Computed values

compound  symmetry  system  functional  remark  result  expt.
PtCuGaCd  #216  -  DFT-HSE06  -  density of states within about 0.2 eV of the Fermi level 0.245 states/eV per atom; mean Fermi velocity 13.53 10⁵ m/s; shear modulus (Hill average) 11.27 GPa; Young's modulus (Hill average) 32.88 GPa; elastic constant C11 137.7 GPa; elastic constant C12 132.3 GPa  -
Cu5Al4  #139  -  DFT (LDA)  doubtful: it includes the strain energy of another functional's geometry  energy of formation -0.16 eV per atom  -
SnGe5SeTe5  #8  -  PET-OMAD-S (machine-learned potential)  -  energy of formation -0.15 eV per atom  -
Zr3CdC  #63  -  DFT-r2SCAN  -  energy of formation -0.56 eV per atom  -
C14H8Se2  P21/c  -  rVV10  -  volume 11.5 Å³ per atom  volume 12.07 Å³/atom (298 K, diffraction)
Sc2HfTiRu2Co2  #99  applied [001]–[110] shear of +3.38%  DFT (LDA)  -  density of states within about 0.2 eV of the Fermi level 0.414 states/eV per atom; largest spin moment on one atom 0.000 μB  -
GeSb4S7  #164  -  r²SCANh  -  calculated smallest direct gap 0.935 eV  -
Mg3La3IrPd2  #189  -  DFT-r2SCAN  -  volume 23.6 Å³ per atom  -
MnCo2Ni  I-4m2  -  RPA@PBEsol  doubtful: it includes the strain energy of another functional's geometry  energy of formation 0.11 eV per atom  -
Cr2Ru3Ga  #123  -  SevenNet-0 (machine-learned potential)  -  volume 13.3 Å³ per atom  -
NbSTe  F-43m  -  DFT-PBEsol  doubtful: the cell is unstable against strain in DFT  elastic constant C11 17.52 GPa; elastic constant C12 57.19 GPa; elastic constant C44 -15.25 GPa  -
double perovskite Cs2NaYbCl6  -  biaxial ε∥ = +1.2%, (001) plane  TASK  4f levels left out  calculated band gap 7.29 eV  Cs2NaYbCl6 (Fm-3m): optical gap 4.12 eV (nanostructure, UV-vis absorption)
MnCo  #166  -  RPA@PBEsol  not the ground state; doubtful: it includes the strain energy of another functional's geometry  energy relative to the CsCl type structure 188.0 meV/atom  -
ZrFePd2  #139  -  SevenNet-l3i5 (machine-learned potential)  without LO-TO splitting  top optical phonon 222 cm⁻¹  -
In3GaP2Bi2  Amm2  on the lattice of In3GaP2Sb2  MVS  -  density of states within about 0.2 eV of the Fermi level 0.015 states/eV per atom  -
Cd5Be3S7Te  Cm  -1% uniaxial strain along [010]  MACE-MPA-0 (machine-learned potential)  -  energy relative to the unstrained cell 0.384 meV/atom; uniaxial stress, positive in tension -0.553 GPa  -